Task: estimate the r²SCAN result for an Al atom occupying a Cd lattice site in CdCuNaS₂ (#156) (on 1 of 9 sublattice sites).
Answer: calculated maximum gap around the Fermi energy 0.399 eV and calculated energy gap between occupied and unoccupied states 0.000 eV

Q: What does HSE06 give for a Ru atom occupying a Rh lattice site in FeNi₂O₆Rh (#146) (on 1 of 4 sublattice sites) (remark: doubtful)?
A: The calculated maximum gap around the Fermi energy is 0.607 eV, the calculated energy gap between occupied and unoccupied states is 0.294 eV, the net spin magnetization integrated over the cell is 23 μB and the largest atomic spin magnetic moment is 4.138 μB.

Q: What does PBEsol give for a Ca atom occupying a Cd lattice site in cinnabar-phase cadmium telluride (with 16.7% calcium)?
A: The calculated maximum gap around the Fermi energy is 0.436 eV and the calculated energy gap between occupied and unoccupied states is 0.436 eV.
In experiments on undoped CdTe (zincblende, F-43m), the band gap is 1.56 eV (300 K).

Q: What does HSE06 give for Cl substituting for O (3-fold site) in NaNiAsO4 (R-3) (1 in 24) (remark: doubtful: the cell isn't fully relaxed)?
A: The calculated maximum gap around the Fermi energy is 1.936 eV, the calculated energy gap between occupied and unoccupied states is 1.936 eV, the net spin magnetization integrated over the cell is 11 μB and the largest atomic spin magnetic moment is 1.759 μB.

Task: estimate the r²SCAN result for a Pt atom occupying a Li lattice site in trigonal lithium niobate (on 1 of 14 sublattice sites).
Answer: calculated maximum gap around the Fermi energy 0.964 eV and calculated energy gap between occupied and unoccupied states 0.000 eV
Experiment gives undoped LiNbO3 (trigonal, R3c) a band gap of 4.2 eV (single crystal).

Q: What does HSE03 give for a W atom occupying a Gd lattice site in gadolinium tantalate (GdTaO₄) (#13) (on 1 of 4 sublattice sites)?
A: The calculated maximum gap around the Fermi energy is 3.367 eV, the calculated energy gap between occupied and unoccupied states is 1.753 eV, the net spin magnetization integrated over the cell is 24 μB and the largest atomic spin magnetic moment is 6.925 μB.

Q: What does DD-r2SCANH give for Bi substituting for Ba in Ba2LaTaO6 (R-3) (1 in 6) (remark: doubtful)?
A: The calculated maximum gap around the Fermi energy is 2.517 eV.

Q: What does AK13 give for a Re atom occupying a Ga lattice site (site 1 of 2) in 3R-gallium selenide (on 1 of 14 sublattice sites)?
A: The calculated maximum gap around the Fermi energy is 1.179 eV and the calculated energy gap between occupied and unoccupied states is 1.179 eV.
As measured, undoped GaSe (R3m) has a band gap of 2.0 eV.

Task: estimate the HISS result for Ca₃MgO₄ (#47).
Answer: calculated maximum gap around the Fermi energy 6.520 eV and calculated energy gap between occupied and unoccupied states 6.520 eV

Task: estimate the DD-r2SCANH result for a vanadium atom occupying a Te lattice site in Na₂O₆SiTe (#146) (on 1 of 4 sublattice sites).
Answer: calculated maximum gap around the Fermi energy 3.093 eV, calculated energy gap between occupied and unoccupied states 2.536 eV, net spin magnetization integrated over the cell 1 μB and largest atomic spin magnetic moment 0.333 μB

Q: What does PBEsol give for trigonal potassium hexafluorogermanate?
A: The calculated maximum gap around the Fermi energy is 6.052 eV and the calculated energy gap between occupied and unoccupied states is 6.052 eV.

Task: estimate the HSE06 result for a C atom occupying an O lattice site (3-fold site) in strontium stannate (SrSnO₃) (#74) (on 1 of 18 sublattice sites).
Answer: calculated maximum gap around the Fermi energy 2.651 eV, calculated energy gap between occupied and unoccupied states 2.651 eV, net spin magnetization integrated over the cell 2 μB and largest atomic spin magnetic moment 1.235 μB
Measurements on undoped SrSnO3 (Pnma) find a band gap of 4.1 eV.

Task: estimate the rev-vdW-DF2 result for a Mg atom occupying a Nb lattice site in lithium niobite (LiNbO₂) (#194) (on 1 of 8 sublattice sites) (remark: doubtful: the moment doesn't fit the electron count, so bands are partly filled on this k-mesh).
Answer: calculated maximum gap around the Fermi energy 0.224 eV and calculated energy gap between occupied and unoccupied states 0.000 eV

Q: What does RS-DDH give for Cs2BrClF2 (I4mm)?
A: The calculated maximum gap around the Fermi energy is 6.130 eV and the calculated energy gap between occupied and unoccupied states is 6.130 eV.

Task: estimate the vdW-DF-cx result for neutral Li at an interstitial site in ordered Mg₀.₁₂₅Cd₀.₈₇₅Se₀.₇₅Te₀.₂₅ (#5) (32-atom host supercell).
Answer: calculated maximum gap around the Fermi energy 0.581 eV and calculated energy gap between occupied and unoccupied states 0.000 eV

Q: What does SCAN+rVV10 give for an Y atom occupying a Ca lattice site in scheelite-type calcium tungstate (with 12.5% yttrium)?
A: The calculated maximum gap around the Fermi energy is 4.026 eV and the calculated energy gap between occupied and unoccupied states is 0.000 eV.